Calculated properties

Formula  Symmetry  Case  Theory  Remark  Result  experiment
Hg<sub>2</sub>PBr  No. 160  +3% biaxial strain parallel to (0001), zero out-of-plane strain  DFT (LDA)  -  electronic density of states near the Fermi level (within about 0.2 eV) 0.103 states/eV per atom; strain energy 19.42 meV per atom; mean in-plane stress (negative in compression) 3.466 GPa  -
CoIr<sub>2</sub>Si<sub>6</sub>  No. 139  -  LDA (VWN)  -  electronic density of states near the Fermi level (within about 0.2 eV) 0.349 states/eV per atom  -
BaCaCr<sub>2</sub>O<sub>6</sub>  No. 123  ferromagnetic (001) sheets with alternating magnetization  DFT (PBEsol)  -  electronic density of states near the Fermi level (within about 0.2 eV) 0.564 states/eV per atom; largest atomic spin magnetic moment 1.380 Bohr magnetons; energy relative to the FM-initialized state -104.5 meV per Cr atom  -
erbium iron silicide ErFe10Si2  Immm, #71  -  DFT (PBE)  -  unit-cell parameter a 4.733 Å; cell length b 8.268 Å; lattice parameter c 8.321 Å  -
TaMoS<sub>3</sub>Se  No. 156  ε<sub>biax</sub> = +1.6% in the (0001) plane  rev-vdW-DF2  -  electronic density of states near the Fermi level (within about 0.2 eV) 0.428 states/eV per atom; strain energy 7.106 meV per atom; mean in-plane stress (negative in compression) 3.762 GPa  -
Ga<sub>2</sub>AlAs<sub>2</sub>Sb  No. 156  -  DFT (PBEsol)  -  elastic modulus C<sub>44</sub> 32.06 GPa; Poisson's ratio (Voigt–Reuss–Hill average) 0.263; empirically estimated Vickers hardness 5.301 GPa; speed of sound (longitudinal, polycrystalline) 4.719 km s⁻¹; S-wave velocity of the polycrystalline material 2.677 km s⁻¹; Debye temperature Θ<sub>D</sub> from the average sound velocity 304.1 K  -
Li<sub>4</sub>YTaO<sub>6</sub>  No. 5  -  DFT (r2SCAN)  doubtful  hole effective mass (harmonic mean over directions) 1.820 m_e  -
rock-salt CoO  No. 225  -  vdW-DF-cx  not the ground state  magnetization M 1.28 μ_B/atom  -
LiAg  R-3m  -  PET-MAD-S 1.6 (machine-learned potential)  -  cell volume per atom 16.0 A^3/atom  LiAg (Pm-3m): volume 15.90 Å³/atom (diffraction)
zinc-blende CdTe  -  uniaxially strained by -0.5% along [111]  PBE+D3(BJ)  without LO-TO splitting  highest-frequency Γ mode without LO–TO splitting 145 cm-1  unstrained CdTe (F-43m): highest zone-centre phonon 141 cm⁻¹ (Raman scattering)
α-SnS  No. 62  ε<sub>biax</sub> = -1.2% in the (100) plane  HSE06@PBE  -  calculated band-gap energy 1.16 eV  unstrained SnS (orthorhombic, Pnma): band gap 1.1 eV (approximate)
K<sub>4</sub>AgAuSbP  No. 8  -  SevenNet-0 (machine-learned potential)  -  cell volume per atom 32.3 A^3/atom  -